α-cristobalite SiO2 (space group P41212), at 3 GPa by Vashishta (force field) (remark: without LO-TO splitting) -> top optical phonon 637 cm-1; vs experiment: SiO2 (P41212) at ambient pressure: highest zone-centre phonon = 1196 cm⁻¹ (powder, infrared spectroscopy)
CdN₂ (space group I4/mmm) by PET-MAD-S 1.6 (machine-learned potential) (remark: without LO-TO splitting) -> top optical phonon 2450 cm-1